When the (0001) CuAl2 surface (space group P-3m1) (6.2 Å thick film) is calculated with GGA-PBE, the workfunction is 4.4 eV.
When the (100) ZrLuSb surface (space group I4/mmm) (6.4 Å thick film) is calculated with r²SCAN, the workfunction is 3.6 eV.
We ran r²SCAN on the (001) MoSi2-type CuHf2 surface (5.5 Å thick film) and found that its workfunction is 3.8 eV.
We ran PBE+D3(BJ) on a 2D form of ScAlO3 (space group P3m1) (number of layers: 2) (remark: doubtful) and found that its workfunction is 8.7 eV.
We ran GGA-PBEsol on the (010) surface of TaNbAsP (space group Imm2) (6.8 Å film) and found that its workfunction is 4.7 eV.
When the (110) CuNiO4 surface (space group Imma) (4.0 Å thick film) is calculated with GGA-PBE, the workfunction is 6.6 eV.
When the (10-10) surface of cobalt aluminide (CoAl) (space group R-3m) (6.2 Å thick film) is calculated with GGA-PBE, the workfunction is 4.3 eV.
When the (010) NiCoGeSi surface (space group Pmc21) (11.6 Å thick film) is calculated with r²SCAN, the workfunction is 4.3 eV.
We ran r2SCAN+rVV10 on the (001) Ta2HfC3 surface (space group Immm) (14.4 Å thick film) and found that its workfunction is 4.3 eV.
We ran LDA on a 2D form of MnOF (space group Pnma) (1-layer) and found that its workfunction is 6.9 eV.
We ran PBE+D3(BJ) on a (010)-oriented slab of gallium (Ga) (≈12 Å thick, Ga → Hg substitution at the outermost Ga sites) and found that its workfunction is 4.4 eV.
We ran LDA on a (001)-oriented slab of GaAu (≈13 Å thick, Ga → Al substitution at the outermost Ga sites) and found that its workfunction is 4.4 eV.
We ran GGA-PBEsol on the (001) surface of β-tin Si (space group I41/amd) (8.6 Å film) and found that its workfunction is 4.8 eV. Experimentally, Si (Fd-3m) has a work function of 4.85 eV (single crystal, (001) face, 2x1 reconstructed clean surface).
When the (100) Pd2SrGe2 surface (space group I4/mmm) (4.4 Å thick film) is calculated with GGA-PBEsol, the workfunction is 3.7 eV.
We ran GGA-PBEsol on the (110) AlSc2Mg surface (space group Fm-3m) (9.7 Å thick film) and found that its workfunction is 4.1 eV.
When a (10-10)-oriented slab of PdMnGe (approximately 10 Å thick) is calculated with RPBE, the workfunction is 4.3 eV.
When the (010) CoReP surface (space group Pnma) (5.6 Å thick film) is calculated with GGA-PBEsol, the workfunction is 5.2 eV.
When a 2D form of SnZrS2Se2 (space group Cm) (number of layers: 2) is calculated with LDA (remark: doubtful), the workfunction is 6.3 eV.
When the (100) Ga3Zr surface (space group I4/mmm) (3.9 Å thick film) is calculated with GGA-PBE, the workfunction is 3.9 eV.
When the (010) surface of HfZrNiP (space group P21/m) (3.6 Å film) is calculated with GGA-PBEsol, the workfunction is 3.6 eV.
We ran GGA-PBE on the (110) AlNiPdMn surface (space group P4mm) (6.3 Å thick film) and found that its workfunction is 4.6 eV.
When the (110) surface of AuPt (space group P4/mmm) (9.9 Å film) is calculated with GGA-PBEsol, the workfunction is 5.7 eV.
We ran GGA-PBEsol on the (11-20) FeMgO2 surface (space group R-3m) (4.4 Å thick film) and found that its workfunction is 3.2 eV.
We ran r²SCAN on the (100) SnMnCa surface (space group P4/nmm) (11.1 Å thick film) (remark: not the ground state) and found that its workfunction is 3.4 eV.
When a 2D form of Sn2TaS3Se3 (space group Cm) (number of layers: 2) is calculated with PBE+D3(BJ) (remark: doubtful), the workfunction is 5.4 eV.
We ran GGA-PBE on the (001) surface of B20 NiSi (space group P213) (4.5 Å film) and found that its workfunction is 4.6 eV. When NiSi (Pnma) is measured, the work function is 4.82 eV.
When a 2D form of HfSTe (space group P3m1) (1-layer) is calculated with LDA (remark: doubtful), the workfunction is 5.0 eV.
When the (11-20) surface of HfWCN (space group P3m1) (5.9 Å film) is calculated with LDA, the workfunction is 3.9 eV.
When the (100) Al4Li9 surface (space group P-1) (8.7 Å thick film) is calculated with GGA-PBE, the workfunction is 3.5 eV.
We ran GGA-PBE on the (11-20) surface of HfMoCN (space group P3m1) (8.9 Å film) and found that its workfunction is 4.0 eV.
When the (10-10) surface of nickel monoaluminide (NiAl) (space group R-3m) (3.9 Å thick film) is calculated with r²SCAN, the workfunction is 4.5 eV. As measured, NiAl (CsCl structure (B2), Pm-3m) has a work function of 4.81 eV ((110) face, photoemission low-energy cutoff).
We ran GGA-PBEsol on the (10-10) Co2Rh surface (space group P-3m1) (4.5 Å thick film) and found that its workfunction is 5.0 eV.